DFT results

With HISS, we obtain for Mo5 Ta1 Zr2 (I4/mmm, #139) a density of states within about 0.2 eV of the Fermi level of 0.713 states/eV per atom. Calculations on Y2Ge2O7 (C2/m) with r²SCAN yield a volume of 14.1 Å³/atom. When Y2Ge2O7 (P43212) is measured, the volume is 13.01 Å³/atom (295 K, diffraction). With r2SCAN50+SOC, we obtain for Be2 Pb1 Se1 Sn1 Te3 (Pm, #6) a computed smallest direct gap of 3.017 eV. Calculations on C40 chromium disilicide (P6$_{2}$22, #180) (under uniaxial strain of -1.2% in the [0001] direction) with r²SCAN yield a computed smallest direct gap of 0.760 eV. Experiment gives unstrained CrSi2 (P6222) a smallest direct gap of 0.67 eV (optical absorption). Calculations on Al2 Ga2 S3 Se2 Te1 (P1, #1) with r²SCAN yield a formation energy of -0.86 eV/atom. With HISS, we obtain for Sr3AsBr3 (Pm-3m) (on the lattice of Sr3SbBr3) a computed smallest direct gap of 2.591 eV. Calculations on Al6 As1 Ga1 P6 (R3m, #160) with GFN1-xTB (tight binding) yield a volume of 21.6 Å³/atom. Calculations on Cd5 Se2 Te4 Zn1 (P3m1, #156) with SCAN+rVV10 yield a mean electron effective mass of 0.08 m_e. Calculations on Li1 Mg3 O4 Tl1 (Cm, #8) with HSE06+BSE yield a binding energy of the lowest direct exciton of 0.397 eV, an energy of the lowest bright exciton of 3.469 eV and a refractive index at 589 nm with excitons of 2.252. Calculations on Cl2 F2 Sn1 (P2/c, #13) (pressurized to 4.5 GPa) with HSE06+D3(BJ) (remark: without LO-TO splitting) yield a highest zone-center phonon frequency of 512 cm-1. Calculations on Pt2Mo-type MoNi$_{2}$ (Immm, #71) ((001) biaxial strain, ε = -1.5%) with r²SCAN yield a volume of 11.8 Å³/atom. With HSE06, we obtain for Al1 As4 Ga1 In4 Sb2 (P1, #1) a volume of 28.5 Å³/atom. Calculations on La2LuSnN (P4/mmm) with HSE06 yield a density of states within about 0.2 eV of the Fermi level of 0.687 states/eV per atom. Calculations on Ba1 Mg1 S2 (Pmmn, #59) with r2SCAN+SOC yield a formation energy of -2.06 eV/atom. With HSEsol+SOC, we obtain for Ca3GeO (Imma) a computed smallest direct gap of 0.469 eV. When Ca3GeO (Imma) is measured, the optical gap is 0.8 eV (from a Tauc plot for a direct gap, at room temperature, by diffuse reflectance, on a pressed powder). With LDA, we obtain for Cd3 Hg2 Se6 Zn1 (P1, #1) (remark: doubtful: it includes the strain energy of another functional's geometry) an energy of mixing from HgZn2Se3 and HgCd2Se3 in the Cc structure of 3.540 meV/atom.